DFT (PBEsol) predicts that tetragonal Ga₂SeSi (I4̄2d, tetragonal) has a volume of 23.0 Å^3/atom. PET-OMAD-S (machine-learned potential) gives tetragonal N₂NaTa (I4̄2d, tetragonal) an E_form of -0.96 eV atom⁻¹. DFT (PBEsol) predicts that Co2N (Pbcn) has an a-axis length of 4.226 Å, a lattice parameter b of 5.261 Å and a lattice constant c of 4.725 Å. DD-r2SCANH predicts that tetragonal Pt₂Si₂TiZr (P4̄m2, tetragonal) has a calculated widest band gap in the vicinity of the Fermi level of 1.550 eV and a calculated occupied-unoccupied gap of 1.550 eV. DFT (PBEsol) predicts that lanthanum-site vanadium in rhombohedral AlLaO₃ (1 in 8) has a total spin moment m_s of the cell of 2 Bohr magnetons and a largest local spin magnetic moment μ_spin of 1.571 Bohr magnetons. hybrid DFT (HSE06) gives a (001)-oriented orthorhombic Co₃Ru₂ surface (Immm, orthorhombic) (12.6 Å film) a magnetic moment per atom of 1.75 Bohr magnetons per atom. HSE06+D3(BJ) predicts that monoclinic Hf₃S₂Se₆V (Cm, monoclinic) has a magnetic moment per atom of 0.08 Bohr magnetons per atom. vdW-DF2 predicts that orthorhombic ordered Ta₀.₅Nb₀.₅Ni (Imma, orthorhombic) has a volume of 15.5 Å^3/atom. r2SCAN+rVV10 predicts that SrCoSi (P4/nmm) has an E_form of -0.43 eV atom⁻¹. DFT (PBEsol) predicts that TlO3Cl (R3m) has an orientationally averaged effective hole mass (harmonic average) of 4.537 m_e. DFT (PBEsol) gives a neutral palladium interstitial (Pdᵢ) in trigonal HfPd₂PtTe₈ (P3m1, trigonal) (36-atom cell) a density of states N(E) averaged over approximately E_F ± 0.4 eV of 0.446 states/eV per atom. mBEEF predicts that a neutral Ga-on-Mg antisite in Sr3Mg2Au4Ga2 (P-3m1) (33-atom cell) has a density of states N(E) averaged over approximately E_F ± 0.4 eV of 0.515 states/eV per atom. DFT (PBEsol) gives oxygen-site nitrogen (NO) (next to 4 Gd) in rhombohedral Gd₆MoO₁₂ (R3̄, rhombohedral) (8.33% N) (remark: doubtful) an a-axis length of 9.798 Å, a lattice constant c of 9.419 Å, an average distance from the dopant site to its 4 nearest neighbors of 2.276 Å and a lattice volume change on a per-atom basis of 0.010 %. sX-LDA predicts that rhombohedral ordered Sc₀.₅Ga₀.₅N (R3̄m, rhombohedral) has a calculated lowest direct band-gap energy E_dir of 3.913 eV. DFT (r2SCAN) gives antimony-site bismuth (BiSb) (site 1 of 2) in monoclinic Sb₃Te₄Y₈ (C2/m, monoclinic) (1 in 6) a density of states N(E) averaged over approximately E_F ± 0.4 eV of 0.467 states/eV per atom. DFT (r2SCAN) predicts that a neutral indium vacancy defect (VIn) (6-fold site) in orthorhombic CsIn₃ (F222, orthorhombic) (24-atom cell) (remark: doubtful: a label or description may not fit the structure that was computed) has a mean radial shift ⟨Δr⟩ of the defect's first neighbours (negative if inward) of -0.449 Å and a maximum host-atom displacement of 2.734 Å. DFT (r2SCAN) predicts that tetragonal BaCoNiP₂ (I4̄m2, tetragonal) has a density of states N(E) averaged over approximately E_F ± 0.2 eV of 0.832 states/eV per atom. DFT (LDA) predicts that gallium-site sodium (NaGa) in β-GaS (1 in 16) has a calculated widest band gap in the vicinity of the Fermi level of 0.497 eV and a calculated occupied-unoccupied gap of 0.497 eV. In the lab, undoped GaS (P63/mmc) shows a band gap of 2.55 eV (derivative of transmittance and reflectance spectra). HISS gives VRu2Si (P4/mmm) a density of states N(E) averaged over approximately E_F ± 0.4 eV of 0.207 states/eV per atom, a near-E_F spin polarization of 93.62 % and a largest local spin magnetic moment μ_spin of 1.382 Bohr magnetons. DFT (r2SCAN) gives lanthanum-site calcium (CaLa) in cubic La₄Si₃ (I4̄3d, cubic) (6.25% Ca) (remark: doubtful) a density of states N(E) averaged over approximately E_F ± 0.4 eV of 0.559 states/eV per atom. DFT (PBEsol) gives a (0001)-oriented rhombohedral Ga₂Pt₂ScZn₂ surface (R3̄m, rhombohedral) (6.9 Å film) (remark: doubtful) a work function of 4.11 eV. DFT (r2SCAN) gives a neutral palladium-on-nickel antisite (PdNi) in cubic Ni₄PdSc (F4̄3m, cubic) (24-atom cell) a density of states N(E) averaged over approximately E_F ± 0.4 eV of 1.109 states/eV per atom. hybrid DFT (HSE06) predicts that gold-site zinc (ZnAu) in orthorhombic AuGe₃Sr₂ (Fmmm, orthorhombic) (1 in 4) has a density of states N(E) averaged over approximately E_F ± 0.4 eV of 0.204 states/eV per atom. DFT (r2SCAN) gives a neutral Mn-on-Cr antisite (next to 4 Cr and 4 Mn) in TiCr2Mn (F-43m) (32-atom cell) a density of states N(E) averaged over approximately E_F ± 0.4 eV of 0.703 states/eV per atom.